Calculated properties

beta-MoGe2 (space group I4/mmm), -2.4% uniaxial strain along [100]
functional: PBEsol
mean atomic volume: 14.7 A^3/atom
experiment: unstrained MoGe2 (Pnma): volume = 15.65 Å³/atom (diffraction)